When HfTi$_2$SiO$_8$ [Pm] (uniaxial [010] strain of -1.5%) is calculated with LDA (remark: doubtful: the differences between the cells may be largely numerical noise or rounding), the hole mass (harmonic mean over directions) is 1.876 m_e.

We ran MS2 on SbTaO$_4$ [Cmmm] and found that its mean electron effective mass is 0.44 m_e.

We ran SevenNet-0 (machine-learned potential) on Pt$_8$GeSi$_7$ [Pm] (remark: without LO-TO splitting) and found that its highest zone-center phonon frequency is 353 cm-1.

When MgCdSn2Se4 [Cmmm] (-0.8% uniaxial strain along [001]) is calculated with SevenNet-l3i5 (machine-learned potential), the energy relative to the unstrained cell is 0.266 meV/atom and the uniaxial stress, positive in tension is -0.425 GPa.

We ran rVV10 on zirconium ditelluride [P$\bar{3}$m1] and found that its density of states within about 0.2 eV of the Fermi level is 0.293 states/eV per atom and its mean Fermi velocity is 4.249 10⁵ m/s.

We ran r2SCAN on Co₂NiPO₇ [Cm] and found that its largest spin moment on one atom is 2.910 μB.

We ran r2SCAN on SbNbO$_4$ [P2$_1$/c] (starting from the P21/c structure) and found that its lattice constant a is 7.617 Å, its lattice constant b is 5.384 Å, its lattice constant c is 8.360 Å, its density is 5.504 g/cm³, its mean distance to the nearest neighbour is 1.915 Å and its β of the conventional cell is 101.2 °. Measurements on SbNbO4 (stibiocolumbite, Pna21) find a density of 5.728 g/cm³ (calculated from X-ray cell).

When niobium [Im$\bar{3}$m] is calculated with r2SCAN, the volume is 18.0 Å³/atom. When Nb (Im-3m) is measured, the volume is 17.98 Å³/atom (diffraction).

When cubic magnesium stannide is calculated with PBEsol, the volume is 25.6 Å³/atom. When it is measured, the volume is 25.73 Å³/atom (diffraction).

We ran PET-OMAD-S (machine-learned potential) on SiGe [Imm2] and found that its bulk modulus is 76 GPa.

We ran PBEsol on YScGaN$_3$ [P3m1] and found that its elastic constant C13 is 100.2 GPa, its elastic constant C33 is 378.5 GPa, its elastic constant C44 is 79.99 GPa, its Poisson's ratio (Hill average) is 0.317, its longitudinal speed of sound in a polycrystal is 7.187 km/s and its transverse speed of sound in a polycrystal is 3.718 km/s.

We ran HSE06@PBE on In$_2$Ga$_2$SSe$_3$ [P3m1] ((0001) plane strained biaxially by +1.2%) and found that its computed band gap is 0.96 eV.